[r2SCAN] Zr₃NiGe₂Si₂ (Pmm2): volume = 17 Å³ per atom
[r2SCAN] Si₃Ge₅ (R3m), (0001)-plane biaxial strain: -1.5%: volume = 21 Å³ per atom
[HSE06+D3(BJ)] WMo₂TiSe₈ (P3m1), +3.6% [112̄0] uniaxial strain: volume = 20 Å³ per atom
[MACE-MPA-0 (machine-learned potential)] Cu₂ZnSnS₄ (P4̄2c): volume = 20 Å³ per atom; vs experiment: Cu2ZnSnS4 (I-4): volume = 20.02 Å³/atom (293 K, diffraction)